Computed values

When Ta8Co3NiAl12 in R-3m (at 10 GPa) is calculated with PET-OMat-S (machine-learned potential), the volume is 14.0 Å³ per atom.
We ran r²SCAN-L on Ba2 O6 Sb1 Tl1 in P4/mmm, No. 123 and found that its volume is 15.3 Å³ per atom.
We ran PBEsol on the Co-Au compound Co$_{4}$Au in I4/m, No. 87 (non-spin-polarized) and found that its volume is 11.3 Å³ per atom.
When copper silicide (Cu$_{4}$Si) in I4/m, No. 87 is calculated with r2SCAN, the volume is 11.6 Å³ per atom.
When C3H9ClSi (P21/m) is measured, the volume is 11.72 Å³/atom (157 K, diffraction). When C$_{3}$H$_{9}$ClSi in P2$_{1}$/m, No. 11 is calculated with HSE06+D3, the volume is 11.2 Å³ per atom.
We ran rev-vdW-DF2 on C1 N2 O1 Se2 in P2$_{1}$2$_{1}$2$_{1}$, No. 19 and found that its volume is 18.2 Å³ per atom.
When In1 O1 P1 Zn1 in Pmc2$_{1}$, No. 26 is calculated with PBEsol, the volume is 17.6 Å³ per atom.
We ran PBEsol on titanium vanadium chromium nitride (TiVCr$_{2}$N$_{4}$) in Pmm2, No. 25 (at 1.5 GPa) (remark: doubtful) and found that its volume is 8.6 Å³ per atom.
We ran r2SCAN on copper(II) metavanadate (CuV$_{2}$O$_{6}$) in P$\bar{1}$, No. 2 ((001) plane strained biaxially by -1.6%) and found that its volume is 11.8 Å³ per atom.
We ran rVV10 on xenon(IV) fluoride (XeF$_{4}$) in I4/m, No. 87 (at 4 GPa) and found that its volume is 13.7 Å³ per atom.
When sodium beryllium phosphide (NaBeP) in P6$_{3}$/mmc, No. 194 is calculated with MACE-MPA-0 (machine-learned potential), the volume is 17.0 Å³ per atom.
We ran PET-OMat-S (machine-learned potential) on the Au-Ga compound Au$_{4}$Ga in I$\bar{4}$2m, No. 121 and found that its volume is 19.3 Å³ per atom.
We ran r2SCAN on the Mo-Cr-Al compound MoCr$_{4}$Al in F$\bar{4}$3m, No. 216 (+1.5% [110] uniaxial strain) and found that its volume is 12.7 Å³ per atom.
When the Nb-Au compound Nb$_{8}$Au in I4/mmm, No. 139 ((001) plane strained biaxially by -2%) is calculated with HSE06, the volume is 17.4 Å³ per atom.
When the La-Rh-Ga-Al compound La$_{2}$Rh$_{4}$GaAl$_{3}$ in P$\bar{4}$m2, No. 115 is calculated with PET-OMat-S (machine-learned potential), the volume is 19.1 Å³ per atom.
We ran r2SCAN on Al4 Co4 Nb1 Ta1 Ti2 in Cm, No. 8 ((001) plane strained biaxially by -3%) and found that its volume is 13.4 Å³ per atom.
We ran PBEsol on Ir2Cu3Al3 in P3m1 (+1% biaxial strain in the (0001) plane) and found that its volume is 14.3 Å³ per atom.
When calcium tin oxide (CaSn$_{2}$O$_{5}$) in C2/c, No. 15 is calculated with PBEsol, the volume is 14.0 Å³ per atom.
We ran PET-OMat-S (machine-learned potential) on the Mn-Co-Ga compound MnCo$_{2}$Ga$_{3}$ in P4/mmm, No. 123 (at 8 GPa) and found that its volume is 11.9 Å³ per atom.
When unstrained Al2O3 (C2/m) is measured, the volume is 9.37 Å³/atom (diffraction). When theta-aluminum(III) oxide (+3.6% [100] uniaxial strain) is calculated with BEEF-vdW, the volume is 9.8 Å³ per atom.
We ran PET-OMat-S+D3(BJ) (machine-learned potential) on In2GaTeSe2 in Cm and found that its volume is 29.5 Å³ per atom.
When zinc arsenide (Zn$_{4}$As) in Pm$\bar{3}$m, No. 221 is calculated with vdW-DF2, the volume is 32.6 Å³ per atom.
When zirconium aluminum nitride (Zr$_{3}$AlN) in Cmcm, No. 63 (+2% [010] uniaxial strain) is calculated with PBEsol, the volume is 17.2 Å³ per atom.
We ran r2SCAN on gold zinc germanide (Au$_{5}$Zn$_{4}$Ge) in P4/mmm, No. 123 and found that its volume is 16.2 Å³ per atom.
When Cu2 Hg1 Pb1 S3 Se1 in Cm, No. 8 is calculated with r2SCAN, the volume is 23.0 Å³ per atom.
When cobalt nickel tungsten phosphide (CoNiW$_{2}$P$_{4}$) in P$\bar{3}$m1, No. 164 (at 4.5 GPa) is calculated with PBEsol, the volume is 12.8 Å³ per atom.
When Ge1 Mg1 O5 Sn1 in C2/c, No. 15 is calculated with PBEsol, the volume is 11.9 Å³ per atom.
We ran MACE-MPA-0 (machine-learned potential) on thallium lithium manganese hydride (Tl$_{2}$LiMnH$_{6}$) in P$\bar{3}$m1, No. 164 (at 4 GPa) and found that its volume is 11.0 Å³ per atom.
When Be3 S2 Te2 Zn1 in P3m1, No. 156 is calculated with PBEsol, the volume is 19.4 Å³ per atom.
We ran r2SCAN on the Ca-Cu-Mg-Zn compound Ca$_{3}$Cu$_{7}$MgZn in R$\bar{3}$m, No. 166 (ordered, space group R$\bar{3}$m, 100% unlike pairs) and found that its volume is 16.8 Å³ per atom.
We ran BEEF-vdW on Hg2 Mg2 S1 Se3 in R3m, No. 160 and found that its volume is 28.4 Å³ per atom.
We ran PET-OMat-S (machine-learned potential) on the Co-Pd compound Co$_{4}$Pd in I4/mmm, No. 139 ((100) plane strained biaxially by -0.75%) and found that its volume is 11.7 Å³ per atom.